Computed values

r²SCAN+rVV10 run on gamma-indium(II) selenide (R3m) finished: calculated electronic band gap = 0.80 eV; vs experiment: band gap = 1.29 eV (γ)
HSE run on BaSr5O6 (C2/m) finished: calculated electronic band gap = 4.42 eV
r²SCAN run on Y3Cu3Sb4 (I-43d) finished: calculated electronic band gap = 0.44 eV
r²SCAN0 run on YZrF7 (P21) finished: calculated electronic band gap = 9.77 eV
HSE run on pyrochlore LHO finished: calculated electronic band gap = 5.95 eV; vs experiment: La2Hf2O7 (Fd-3m): band gap = 5.6 eV (film, photoconductivity)
DD-RSH-CAM with spin-orbit coupling run on Ca3GeN3 (R-3) finished: calculated electronic band gap = 1.59 eV
HSE run on LiSbS (P4/nmm) finished: calculated electronic band gap = 0.00 eV
DD-RSH-CAM with spin-orbit coupling run on Ca3Ta6O11 (P-3m1) finished: calculated electronic band gap = 1.64 eV
r²SCAN+rVV10 run on NaCl-type indium(II) telluride finished: calculated electronic band gap = 0.00 eV; vs experiment: InTe (tetragonal TlSe-type, I4/mcm): band gap = 0.4 eV (77 K, scanning tunnelling spectroscopy)
r²SCAN run on Sb5Se (Cm) finished: calculated electronic band gap = 0.00 eV
r²SCAN run on ordered ZrGe1.5Si0.5 (Pmma) finished: calculated electronic band gap = 0.00 eV
r²SCAN+rVV10 run on ordered Mg0.8Cd0.2Te (P3m1) finished: calculated electronic band gap = 2.12 eV
r²SCAN+rVV10 run on CuGeAsS (R3m) finished: calculated electronic band gap = 0.00 eV
r²SCAN run on NbNi15Al4 (P4/mmm) finished: calculated electronic band gap = 0.00 eV
HSE run on Tl2Mn3S6 (C2/m) finished: calculated electronic band gap = 0.00 eV
HSE run on rubidium tellurate (P21/c) finished: calculated electronic band gap = 4.03 eV
HSE run on orthorhombic Ca2Si (Pnma) finished: calculated electronic band gap = 0.68 eV; vs experiment: band gap = 0.9 eV (298 K, from conductivity slope or optical absorption edge, not stated which)
r²SCAN run on Gd4AsSe3 (I4/mmm) finished: calculated electronic band gap = 0.00 eV
HSE run on HfGeO4 (I41/amd) finished: calculated electronic band gap = 6.26 eV
evGW0 run on CaAs2O6 (P-31m) finished: calculated electronic band gap = 6.94 eV
r²SCAN run on PdAg7 (Fm-3m) finished: calculated electronic band gap = 0.00 eV
DD-r²SCANH with spin-orbit coupling run on Mg4Nb2O9 (P-3c1) finished: calculated electronic band gap = 6.46 eV
HSE run on Sr2Ga2I (P63/mmc) finished: calculated electronic band gap = 0.00 eV
TASK run on ordered ZnSn0.5Si0.5As2 (I-4) finished: calculated electronic band gap = 1.46 eV
r²SCAN+rVV10 run on KAuSe (Cmcm) finished: calculated electronic band gap = 2.19 eV
TASK run on Sr3TiNb4O15 (Pc) finished: calculated electronic band gap = 3.10 eV
HSE run on Ga2Ge2O7 (C2/c) finished: calculated electronic band gap = 4.73 eV
r²SCAN+rVV10 run on Ba2Cu2ThSe5 (C2/m) finished: calculated electronic band gap = 0.85 eV
r²SCAN run on Mg3Rh3Sn (R3m) finished: calculated electronic band gap = 0.00 eV
r²SCAN run on Y6IrO12 (R-3) finished: calculated electronic band gap = 1.07 eV
GW (G₀W₀@r²SCAN) run on Sr2SbH (P4/nmm), start: r²SCAN finished: calculated electronic band gap = 1.91 eV
DD-r²SCANH with spin-orbit coupling run on Zr3O3N2 (Cmcm) finished: calculated electronic band gap = 4.65 eV